Calculated properties

With PBEsol, we obtain for CsIrSe2 (R3m) a volume of 24.9 Å³/atom. Calculations on ordered InP0.8Sb0.2 (I-4m2) ((001)-plane biaxial strain: -2%) with BEEF-vdW yield a volume of 28.1 Å³/atom. With PET-OMat-S (machine-learned potential), we obtain for SnGe2SiTe8 (P-4) (remark: doubtful: it relaxed to a cell whose proportions differ from the given one's by over 8%) a volume of 38.1 Å³/atom. With GFN1-xTB (tight binding), we obtain for AlP (P42/mnm) a volume of 22.5 Å³/atom. Calculations on Mg2CuIn (Cmmm) with LDA yield a volume of 18.1 Å³/atom. With HSE06, we obtain for W2Ag2CuAl3 (P4mm) a volume of 15.2 Å³/atom. Calculations on wurtzite GaN (P63mc) (+1% biaxial strain in the (10-10) plane) with Tersoff (force field) yield a volume of 11.5 Å³/atom. In the lab, unstrained GaN (P63mc) shows a volume of 11.52 Å³/atom (diffraction). With LDA, we obtain for BaCdGa3 (F222) a volume of 22.2 Å³/atom.